Computed values

According to DFT-r2SCAN, IrLiSn4 in I4/mcm, no. 140 has a bulk modulus B of 80 GPa. At the DFT-r2SCAN level, B2Co2Sr in I4/mmm, no. 139 shows a bulk modulus B of 110 GPa. According to r2SCAN+rVV10, UO3 in P-1 has a bulk modulus B of 66 GPa. At the r2SCAN+rVV10 level, NaSbTe4Tl2 in I-42m, no. 121 shows a bulk modulus B of 21 GPa. According to DFT-r2SCAN, Li3NbO4 in I-42m, no. 121 (no spin) has a bulk modulus B of 65 GPa. At the DFT-r2SCAN level, C2LiMo3O2 in P63/mmc, no. 194 shows a bulk modulus B of 239 GPa. At the DFT-r2SCAN level, layered hexagonal MgMoN2 shows a bulk modulus B of 264 GPa. At the DFT-r2SCAN level, AsCdPd2 in Cmcm, no. 63 shows a bulk modulus B of 119 GPa. At the DFT-r2SCAN level, LiScZnP2 in P3m1 shows a bulk modulus B of 84 GPa. According to DFT-r2SCAN, NiZn2 in P4/mmm, no. 123 has a bulk modulus B of 114 GPa. According to DFT-PBE, C15 LaMg2 in Fd-3m, no. 227 has a bulk modulus B of 36 GPa. According to DFT-r2SCAN, HgTi in P4/mmm, no. 123 (no spin) has a bulk modulus B of 121 GPa. At the DFT-r2SCAN level, Ga2Rh3Y in P-3m1, no. 164 shows a bulk modulus B of 138 GPa. According to DFT-PBE, CrSi2 in Fddd, no. 70 has a bulk modulus B of 196 GPa. As measured, CrSi2 (P6222) has a bulk modulus of 172 GPa (single crystal). At the DFT-r2SCAN level, NbIrSi in Pnma shows a bulk modulus B of 262 GPa. At the r2SCAN+rVV10 level, rock-salt BaTe in Fm-3m shows a bulk modulus B of 32 GPa. In experiments on it, the bulk modulus is 29.4 GPa (high-pressure x-ray diffraction). According to DFT-r2SCAN, NiWN2 in P63/mmc has a bulk modulus B of 296 GPa. At the DFT-r2SCAN level, Co2HfNb in Fm-3m, no. 225 shows a bulk modulus B of 173 GPa. According to DFT-r2SCAN, spinel Ni3S4 has a bulk modulus B of 101 GPa. At the r2SCAN+rVV10 level, ordered Sr0.5Ca0.5S in R-3m, no. 166 shows a bulk modulus B of 58 GPa. At the DFT-PBE level, B4RhTi3 in Pmmm, no. 47 shows a bulk modulus B of 232 GPa. At the DFT-r2SCAN level, KO5TaTi in C2/m, no. 12 shows a bulk modulus B of 83 GPa. At the DFT-r2SCAN level, BReSi in I4mm, no. 107 shows a bulk modulus B of 285 GPa. According to DFT-r2SCAN, ScIrGa2 in Cmcm has a bulk modulus B of 129 GPa.